First-principles data

## Sn4SSeTe2 (space group P4mm, #99)
PET-OMat-S (machine-learned potential) results
volume: 29.9 Å³/atom

## Mg5Zn (space group P-6m2, #187)
r²SCAN results
volume: 21.1 Å³/atom

## HfZrSe3Te (space group Pm, #6), neutral Se-on-Te antisite (Se_Te) (next to 1 Hf and 2 Zr), 24-atom cell, from the pure elements
r2SCAN+rVV10 results
remark: doubtful: it includes the strain energy of another functional's geometry
E_form: -0.82 eV

## rock-salt cadmium sulphide, Sb-on-Cd substitution (Sb_Cd), 12.5% Sb
LDA (VWN) results
calculated E_gap (HOMO-LUMO): 0.000 eV

## huntite-type YbAl3B4O12, neutral B vacancy (V_B) (site 2 of 2), 40-atom cell, from the pure elements
PET-OMat-S (machine-learned potential) results
E_form: 10.26 eV

## Al2O3 (space group Pbcn), Te substituting for Al, 12.5% Te
r²SCAN results
calculated largest energy gap near the Fermi level: 1.868 eV
calculated E_gap (HOMO-LUMO): 0.339 eV
observed: undoped Al2O3 (R-3c): band gap 8.8 eV

## MgNiSi (space group Pnma, #62), (010) slab, 7.9 Å film
r2SCAN+rVV10 results
vacuum work function: 4.45 eV

## NbCu2 (space group I4/mmm, #139)
r2SCAN-L results
calculated E_g: 0.00 eV

## NiPt3TiSi3 (space group Cmm2)
PET-OMat-S (machine-learned potential) results
remark: doubtful: the cell and its end members may not have kept one structure
excess enthalpy over a mechanical mixture of Cmm2 Ni4TiSi3 and Cmm2 Pt4TiSi3: -1.449 meV per atom

## Ba3RuFe2O9 (space group P-3m1, #164), Os-on-Fe substitution (Os_Fe), 1 in 4
r2SCAN-L results
remark: doubtful
density of electronic states g(E) within roughly 0.4 eV on either side of the Fermi level: 0.279 states/eV per atom
spin polarisation in the vicinity of the Fermi level: -29.81 %
total spin magnetic moment of the cell: 15.78 μ_B
maximum atom-resolved spin moment: 3.812 μ_B

## Pt3Bi2Se2 (space group I2_13, #199), Pd-on-Pt substitution (Pd_Pt), 1 in 12
HSE results
density of electronic states g(E) within roughly 0.4 eV on either side of the Fermi level: 0.203 states/eV per atom

## bismuth oxytelluride (space group I4/mmm, #139), As-on-Te substitution (As_Te), 1 in 5
GGA-PBEsol results
density of electronic states g(E) within roughly 0.4 eV on either side of the Fermi level: 0.180 states/eV per atom

## ZrNi4Ga (space group F-43m, #216), neutral Zr-on-Ni antisite (Zr_Ni), 24-atom cell, from the pure elements
HSE results
remark: doubtful: it includes the strain energy of another functional's geometry
E_form: 0.83 eV

## Zr2Co2Al (space group Immm), (010) surface, 13.0 Å film
DFT-LDA results
remark: doubtful: it includes the strain energy of another functional's geometry
surface energy: 2.37 J m-2

## Bi3SbSeTe5 (space group R3m), I substituting for Se, 1 in 4
HSE06+D3(BJ) results
substitution energy: 0.41 eV

## SiGeS4 (space group P2_1, #4)
DFT-LDA results
average electron effective mass: 0.79 m_0